| compound | space group | system | method | remark | result | experimental value |
|---|---|---|---|---|---|---|
| rhombohedral Na7BiO6 | R3 | - | DD-RSH-CAM | - | calculated E_gap 4.59 eV | - |
| orthorhombic La3ZnCdSn2 | Imm2 | - | r²SCAN | - | calculated E_gap 0.00 eV | - |
| Er2PdAg | P4/mmm | - | PET-OMat-S (machine-learned potential) | without LO-TO splitting | highest-frequency Γ mode without LO–TO splitting 117 cm-1 | - |
| tetragonal HfPt4 | I4/m | - | HSEsol | - | V/N 15.7 A^3/atom | - |
| tetragonal CaCdO2 | P4/mmm | - | evGW0@r2SCAN | - | calculated minimum direct band gap 2.860 eV | Cd0.5Ca0.5O (alloy, Fm-3m): optical gap 2.83 eV |
| tetragonal Ge2N2S | I4/mmm | - | r²SCAN | - | V/N 15.6 A^3/atom | - |
| orthorhombic GeSiC | Imm2 | - | r²SCAN | without LO-TO splitting | highest-frequency Γ mode without LO–TO splitting 688 cm-1 | - |
| cubic BAs | F-43m | at 12 GPa | GGA-PBEsol | without LO-TO splitting | highest-frequency Γ mode without LO–TO splitting 743 cm-1 | BAs (zinc blende, F-43m) at ambient pressure: highest zone-centre phonon 698 cm⁻¹ (single crystal, 294 K, Raman spectroscopy) |
| monoclinic ordered Pd4Sn0.5Ge0.5 | C2/m | - | HSE | - | formation enthalpy -0.44 eV atom⁻¹ | - |
| hexagonal LuAuGe | P6_3mc | +2% strain along the [1-100] axis, no transverse cell relaxation | optB88-vdW | - | density of electronic states g(E) within roughly 0.2 eV on either side of the Fermi level 0.178 states/eV per atom | - |
| LaTi2Si2C | P4/mmm | on the lattice of LaV2Si2C | HSE | - | calculated E_gap 0.00 eV | - |
| rhombohedral Au8SF6 | R-3 | - | HSE | - | calculated E_gap 1.23 eV | - |
| defect chalcopyrite ZnIn2Te4 | - | - | GGA-PBEsol | - | elastic constant C44 21.41 GPa; Voigt-Reuss-Hill Poisson ratio ν_VRH 0.262; longitudinal sound speed in the polycrystalline material 2.967 km s⁻¹; speed of sound (shear waves, polycrystal) 1.685 km s⁻¹; Debye temperature derived from elastic moduli 174.3 K | - |
| AlSiCN | P3m1 | -2.4% biaxial strain in the (0001) plane | vdW-DF-cx | - | V/N 10.2 A^3/atom | - |
| rhombohedral CdTlN3O6 | R3 | - | SevenNet-0 (machine-learned potential) | - | V/N 15.2 A^3/atom | volume 14.07 Å³/atom (diffraction) |
| orthorhombic HfSnGe2O8 | Cmmm | - | r2SCAN0 | - | calculated E_gap 4.89 eV | - |